Simulation summary

With vdW-DF2, we obtain for PtTa (Pmma, no. 51) (+2% [001] uniaxial strain) a theoretical band gap of 0.00 eV. In experiments on unstrained PtTa (phase not stated), the band gap is 0 eV (a metal, no gap).

Calculations on HfW4VN6 (P3m1) (on the lattice of HfTi4VN6) with N12 yield a density of states within about 0.4 eV of the Fermi level of 0.539 states/eV per atom.

Calculations on SSb2Sc3 (Immm, no. 71) with TPSS yield a density of states within about 0.2 eV of the Fermi level of 0.373 states/eV per atom.

With GGA-PBEsol, we obtain for Cu2InAlO4 (P2/m) a volume of 11.7 Å³ per atom.

With r²SCAN, we obtain for silicon ditelluride (I-42d, no. 122) a lowest optical phonon at the zone centre (negative if imaginary) of 46.84 cm⁻¹, a mean lattice thermal conductivity at 300 K of 3.065 W/(m K), a lattice thermal conductivity across the c axis at 300 K of 2.816 W/(m K), a lattice thermal conductivity along the c axis at 300 K of 3.564 W/(m K) and a mean lattice thermal conductivity at 300 K with a single isotope of each element of 3.172 W/(m K).

With EAM (force field), we obtain for Cu3Pd4 (R3, no. 146) a lowest optical phonon at the zone centre (negative if imaginary) of 110.3 cm⁻¹.

With GGA-PBEsol, we obtain for F4SbTl (C2, no. 5) (+2% isotropic strain within the (001) plane) a volume of 19.9 Å³ per atom. In the lab, unstrained F4SbTl (P21/c) shows a volume of 18.04 Å³/atom (diffraction).

With LDA (VWN), we obtain for Zr2Ti2GeSi (P4mm) a theoretical band gap of 0.00 eV.

With GGA-PBEsol, we obtain for gallium orthoniobate (F-43m, no. 216) (+1.5% [110] uniaxial strain) a static permittivity of 4.3.

Calculations on nickel trialuminide (Pmmm, no. 47) with rev-vdW-DF2 yield a volume of 14.1 Å³ per atom.

With HSE, we obtain for AgLaSi (I4_1md, no. 109) (remark: without LO-TO splitting) a top optical phonon of 291 cm⁻¹.

Calculations on N2OTaY (Ima2, no. 46) with optB86b-vdW yield a mean electron mass of 0.47 electron masses.

With LDA, we obtain for rock-salt tin monotelluride (Fm-3m, no. 225) (-2.25% [001] uniaxial strain) an energy relative to the unstrained cell of 7.970 meV/atom and a uniaxial stress, positive in tension of -3.833 GPa.

With r2SCAN+D3(BJ), we obtain for Ir4Se3SF4 (R3m) an energy of formation of -0.88 eV per atom.

With GGA-PBEsol, we obtain for silver aluminum disulfide (R-3m, no. 166) (+2% isotropic strain within the (0001) plane) a volume of 19.9 Å³ per atom. In the lab, unstrained AgAlS2 (P3m1) shows a volume of 18.14 Å³/atom (diffraction).

Calculations on CGa2 (P6_3/mmc, no. 194) with GGA-PBEsol yield a density of states within about 0.2 eV of the Fermi level of 0.097 states/eV per atom.

With r2SCAN+D3(BJ)-ATM, we obtain for Ti3Pd5 (P4/mmm) (+1.6% biaxial strain in the (110) plane) a density of states within about 0.2 eV of the Fermi level of 0.655 states/eV per atom.

Calculations on strontium monotelluride (P6_3/mmc, no. 194) with PET-MAD-S 1.6 (machine-learned potential) yield a volume of 38.0 Å³ per atom.

Calculations on CsF4KRb2 (Imm2, no. 44) with GGA-PBEsol (remark: without LO-TO splitting) yield a top optical phonon of 297 cm⁻¹.

With LDA, we obtain for Ni2YZn3 (P6/mmm, no. 191) a density of states within about 0.2 eV of the Fermi level of 0.627 states/eV per atom.

With r²SCAN, we obtain for Hg3ZnS3Te (R3m) (remark: doubtful: the gap is so narrow that the bands may be inverted) a mean electron mass of 0.03 electron masses.

With PET-MAD-S 1.6 (machine-learned potential), we obtain for Hg3Se2Te (Imm2, no. 44) a bulk modulus of 43 GPa.

Calculations on mercury difluoride (Pnma, no. 62) (+1% [100] uniaxial strain) with DD-r2SCANH yield a theoretical smallest direct gap of 4.135 eV.

Calculations on Ga3Al3Sb5As (P3m1) with HSE yield a theoretical smallest direct gap of 0.683 eV.

With PET-OMat-S (machine-learned potential), we obtain for Ag2Au2Mg2ScZr (P-4m2, no. 115) a shear modulus (Hill average) of 26.75 GPa, a Young's modulus (Hill average) of 73.04 GPa, an elastic constant C11 of 137.2 GPa, an elastic constant C12 of 52.35 GPa, an elastic constant C13 of 81.15 GPa and an elastic constant C33 of 109.5 GPa.

With LDA, we obtain for GeNb4Si3Te4 (I-42m, no. 121) an energy of formation of -0.51 eV per atom.

With r2SCAN+D3(BJ), we obtain for Ru7Ti (Fmm2, no. 42) a volume of 13.5 Å³ per atom.

With MN15-L, we obtain for As2KNaZn2 (P-3m1, no. 164) a hole mass (harmonic mean over directions) of 0.172 m_e.

With LDA, we obtain for CaNi4P2Si (P4/mmm, no. 123) an energy of formation of -0.78 eV per atom.

Calculations on Ca2Sn3O8 (C2/m) (+1% uniaxial strain along [010]) with DD-r2SCANH yield a theoretical smallest direct gap of 5.984 eV.

With PET-OMat-S+D3(BJ) (machine-learned potential), we obtain for ordered Cs0.75Rb0.25Br2 (Cm, no. 8) a bulk modulus of 10 GPa.

Calculations on BaPt (R-3m, no. 166) with HSE yield a volume of 38.5 Å³ per atom. When BaPt (P63/mmc) is measured, the volume is 30.01 Å³/atom (293 K, diffraction).